Simulation summary

## HfO6SnSr2 in P4/m
MACE-MPA-0+D3(BJ) (machine-learned potential) results
ΔH_f: -3.07 eV atom⁻¹

## ordered AlP0.5As0.25Sb0.25 in P-42m
DFT (PBE) results
hole effective mass m_h* harmonically averaged over directions: 0.248 m_e
Hill shear modulus: 39.39 GPa
Young's modulus (Voigt–Reuss–Hill average): 99.11 GPa
elastic modulus C11: 105.0 GPa
elastic modulus C12: 50.17 GPa

## ordered In0.4Al0.6P0.4As0.6 in R3m
optB88-vdW results
calculated direct band gap: 0.636 eV

## ordered CuAl0.5Ga0.5O2 in P312
PBE+D3 results
remark: doubtful: it includes the strain energy of another functional's geometry
energy relative to the P-3m1 ordering: -4.193 meV per atom

## CuGaN2Rb in P-4m2, +2% uniaxial strain along [001]
DFT (PBE) results
density of electronic states g(E) within roughly 0.2 eV on either side of the Fermi level: 0.799 states/eV per atom
E(ε) − E(0): 1.998 meV per atom
uniaxial normal stress (compression negative): 1.279 GPa

## PSN in P4/mmm, on the lattice of Ca2ScNbO6
DFT (PBEsol) results
calculated direct band gap: 1.276 eV
experiment: unstrained Pb2ScNbO6 (alloy, Pm-3m): band gap = 3.2 eV (optical absorption edge)

## ordered Hf0.5Ti0.5SiC2 in P3m1, -1.5% biaxial strain in the (0001) plane
vdW-DF-cx results
V/N: 12.1 Å^3/atom

## AuPdSn8 in C222
DFT (PBE) results
V/N: 26.1 Å^3/atom

## aluminum orthotantalate in Cmc21
DFT (PBE) results
remark: doubtful: the result may have an error that comes from the set-up or the analysis
Al-site bond length averaged over the 7 nearest neighbours: 2.237 Å

## BeS2Zn in R3m
DFT (r2SCAN) results
hole effective mass m_h* harmonically averaged over directions: 0.492 m_e

## AuPb4 in Ccce
LAK results
calculated band-gap energy: 0.00 eV

## HfZrSe4 in P-4m2
DFT (PBEsol) results
V/N: 23.1 Å^3/atom

## hexagonal Mg2Ni, +1.5% biaxial strain in the (10-10) plane, other dimensions held
DFT (PBEsol) results
density of electronic states g(E) within roughly 0.4 eV on either side of the Fermi level: 0.513 states/eV per atom
E(ε) − E(0): 3.767 meV per atom
direction-averaged in-plane stress σ_ip (positive for tension): 2.386 GPa

## HfNbO8TaV in Cmm2
DFT (PBE) results
highest spin magnetic moment among all atomic sites: 2.226 μ_B

## C3Si3SnTa in Pmm2, on the lattice of GeSi3C3Sn
LAK results
density of electronic states g(E) within roughly 0.2 eV on either side of the Fermi level: 0.180 states/eV per atom

## chalcopyrite copper gallium ditelluride
PBE+D3(BJ) results
V/N: 27.1 Å^3/atom